Simulation summary

Q: What does PET-OMat-S (machine-learned potential) give for Y₂Pt₂Ag (Immm, #71)?
A: The average volume per atom is 21.6 Å^3/atom.

Task: estimate the PBEsol result for RuAsTe (P2₁/c, #14).
Answer: formation enthalpy -0.44 eV/atom

Q: What does HSE06 give for SrAg2Ga (R-3m) (+1.6% uniaxial strain along [1-100], other dimensions held)?
A: The calculated band-gap energy is 0.00 eV.

Q: What does r²SCAN give for MnSi₄ (I4/mmm, #139)?
A: The calculated band-gap energy is 0.00 eV.

Q: What does LDA give for AgAsO3 (C2/m) (remark: doubtful: the gap is so narrow that the bands may be inverted)?
A: The reciprocal of the direction-averaged inverse hole effective mass is 0.538 m₀.

Task: estimate the r²SCAN result for BaCuZn₃ (I4mm, #107).
Answer: density 6.277 g/cm3, mean distance to the closest neighbouring atom 2.720 Å, cell length a 4.379 Å and average Cu-site bond length (5 nearest neighbors) 2.586 Å

Q: What does PBEsol+DMFT give for ThCr2Si2-type LaCo2P2 (I4/mmm) (at 2 GPa)?
A: The calculated band-gap energy is 0.00 eV.
When LaCo2P2 (I4/mmm) at ambient pressure is measured, the band gap is 0 eV (a metal, no gap).

Q: What does HSE06 give for Ruddlesden-Popper Ba₂ZrO₄ (I4/mmm, #139) (+2.25% shear deformation between [110] and [001])?
A: The calculated band-gap energy is 4.63 eV.

Q: What does PBEsol give for ordered CsK₀.₅Rb₀.₅Se₀.₂₅S₀.₇₅ (Fmm2, #42) (remark: doubtful)?
A: The reciprocal of the direction-averaged inverse hole effective mass is 2.101 m₀.

Q: What does r²SCAN give for ZnIn₂SnN₄ (I-4, #82) (+4.5% shear deformation between [100] and [001]) (remark: without LO-TO splitting)?
A: The ω_max(Γ) is 624 cm^-1.

Q: What does PET-MAD-S 1.6 (machine-learned potential) give for BaCu₂Al (R-3m, #166)?
A: The lowest Γ-point phonon frequency excluding acoustic modes (imaginary reported as negative) is 52.00 cm^-1.

Task: estimate the PET-MAD-S 1.6 (machine-learned potential) result for Nb₂Ru₅Ir (Amm2, #38).
Answer: bulk modulus 231 GPa

Q: What does r²SCAN give for SrCd₂PbTeSe₃ (Pm, #6)?
A: The average volume per atom is 32.0 Å^3/atom.

Q: What does AM05 give for CsAgPbF6 (P312)?
A: The formation enthalpy is -1.96 eV/atom.

Q: What does AM05 give for SrAl₂O₄ (P2₁/m, #11) (remark: doubtful)?
A: The conduction-band effective mass is 0.43 m₀.

Q: What does r²SCAN give for Au₅BiF₈ (C2/m, #12) (remark: doubtful)?
A: The conduction-band effective mass is 0.67 m₀.

Q: What does HSE06 give for ZrVAl2 (P4/mmm)?
A: The average DOS within approximately ±0.2 eV of the Fermi level is 0.487 states/eV per atom, the G_H is 70.96 GPa, the Young's modulus (Voigt–Reuss–Hill average) is 179.7 GPa, the C11 is 240.3 GPa, the C12 is 56.04 GPa and the C13 is 95.00 GPa.

Task: estimate the MS1 result for TaNiCu₄ (F-43m, #216).
Answer: average DOS within approximately ±0.2 eV of the Fermi level 0.616 states/eV per atom

Q: What does LAK give for TiAg (Pmma, #51) (under biaxial strain of -2.4% in the (010) plane)?
A: The magnetic moment is 0.65 Bohr magnetons per atom.

Q: What does r²SCAN+D3(BJ) give for alpha-N (Pa-3, #205) (remark: doubtful: two programs disagree under rev-vdW-DF2)?
A: The calculated band-gap energy is 7.74 eV.
Measurements on N2 (Pa-3) find an optical gap of 8.5 eV (film, 6 K, VUV absorption).

Q: What does r²SCAN+rVV10 give for AlSnSbTe₄ (R3m, #160) (fixed ScSnSbTe₄ cell) (remark: doubtful: the gap is so narrow that the bands may be crossed or inverted)?
A: The calculated band-gap energy is 0.02 eV.

Q: What does DSH give for BaPdO₃ (P6₃/mmc, #194)?
A: The calculated band-gap energy is 4.42 eV.

Q: What does vdW-DF-C09 give for SrMg2H6 (P-31m) (-0.75% biaxial strain in the (11-20) plane)?
A: The average volume per atom is 12.7 Å^3/atom.

Q: What does rev-vdW-DF2 give for TiRhAu (C2/c, #15)?
A: The average DOS within approximately ±0.2 eV of the Fermi level is 0.479 states/eV per atom.